First-principles data

tetragonal lead(II) titanate [P4mm], uniaxial strain ∥ [001]: -1.6% by DFT (PBE) => V/N 13.9 Å³ per atom [observed: unstrained PbTiO3 (P4mm): volume 12.67 Å³/atom (158 K, diffraction)]
Re₁₂Co₁₂Al₅ [I4̄3m] by DFT (PBE) => formation enthalpy 0.00 eV per atom
rutile TiO2 [P42/mnm] by DFT (r2SCAN) => theoretical VBM–CBM gap 2.37 eV [observed: band gap 3.0 eV (rutile, bulk)]
Pb₂HfSnO₆ [C2/m] by LAK => harmonic mean of the directional hole effective masses 1.088 m₀